Computed values

DFT (PBEsol) predicts that CrTiCN in Cm (+2.4% (001) biaxial strain) has a length of lattice vector a of 5.183 Å, a cell parameter along the b axis of 3.062 Å, a c lattice constant of 4.997 Å, a ρ of 5.634 g/cm3, an average nearest-neighbor distance ⟨dNN⟩ of 2.079 Å and a distance from titanium to the closest atom in its first coordination shell of 2.108 Å. r2SCAN meta-GGA gives CrZn2Te3 in Imm2 a net magnetic moment μ of 0.67 μ_B/atom. DFT (PBEsol) gives MnAuSb in F-43m (remark: not the ground state) a net magnetic moment μ of 1.54 μ_B/atom. HSEsol gives Pb2O3 in P2_1/c (+1.2% axial strain in the [100] direction) a theoretical band gap of 1.93 eV. DFT (PBE) gives Ti3Mo3SiGe2 in P-62m (on the lattice of Ti3Co3SiGe2) an electronic DOS g(EF) of 1.007 states/eV per atom. PBEsol+D3(BJ) predicts that InGa3SeS3 in P3m1 (-1% axial strain in the [0001] direction) has a theoretical band gap of 1.09 eV. Measurements on MoN (P63mc) find a volume of 10.01 Å³/atom (diffraction). SevenNet-l3i5 (machine-learned potential) predicts that MoN in F-43m has a cell volume per atom of 12.8 Å3/atom. GLLB-SC predicts that TlPbCl2Br in Pmma (remark: doubtful) has a directionally averaged hole effective mass (harmonic mean) of 0.443 m_e. DFT (PBEsol) gives Ta5TiC6 in Cmmm (-1.5% axial strain in the [100] direction) a cell volume per atom of 10.7 Å3/atom. LAK predicts that TaCr4C5 in R-3m (no spin) has a DOS near EF (about ±0.2 eV) of 0.762 states/eV per atom. Experiment gives TiNbAlC (alloy, P63/mmc) a bulk modulus of 183 GPa (synchrotron XRD in diamond anvil cell). PET-MAD-S 1.6 (machine-learned potential) gives TiNbAlC in P-6m2 a bulk modulus B0 of 156 GPa. DFT (PBEsol) predicts that Al4AsSb3 in R3m (+1% (0001) biaxial strain) has a CBM effective mass of 0.10 m_e. GFN1-xTB (tight binding) predicts that Si4C in C2/m (at 6 gigapascals) has a cell volume per atom of 16.7 Å3/atom. DFT (PBE) gives Cd3Zn2O5 in R-3m a cell volume per atom of 12.1 Å3/atom. In experiments on unstrained RuAl (Pm-3m), the band gap is 0 eV (metallic, no gap). rev-vdW-DF2 gives B2 RuAl in Pm-3m (+2% biaxial strain in the (111) plane, other dimensions held) a theoretical band gap of 0.00 eV. Measurements on SrTiO3 (Pm-3m) at ambient pressure find a band gap of 3.2 eV (298 K). GW (G0W0 from LDA) gives SrTiO3 in P4mm (at 10 gigapascals) a theoretical band gap of 3.53 eV. r2SCAN+D3(BJ) gives HfTiS4 in P-3m1 (+1% biaxial strain in the (0001) plane) an E_strained − E_unstrained of 2.028 meV/atom and an average in-plane stress (σxx + σyy)/2 (tensile > 0) of 1.748 GPa. DFT (PBE) predicts that LiNbO3-type LiTaO3 (remark: without LO-TO splitting) has a highest Γ-point phonon frequency of 889 1/cm. HSEsol predicts that CuAlTi2O6 in R3 (+2.4% (0001) biaxial strain) has a theoretical Eg (direct) of 2.249 eV. r2SCAN meta-GGA predicts that Ag3Al in Fm-3m has a cell volume per atom of 16.7 Å3/atom. PBE+U gives Eu3Ir4In4 in I-43m a length of lattice vector a of 8.194 Å. r2SCAN meta-GGA gives Sb2RuCoO6 in P4mm (at 2 gigapascals) a net magnetic moment μ of 0.35 μ_B/atom. BLYP predicts that SnSiGe2 in I-42d (remark: without LO-TO splitting) has a highest Γ-point phonon frequency of 336 1/cm. MACE-MPA-0 (machine-learned potential) gives V3AlO6 in R3 a lowest Γ-point phonon frequency excluding acoustic modes (imaginary reported as negative) of -55.60 1/cm.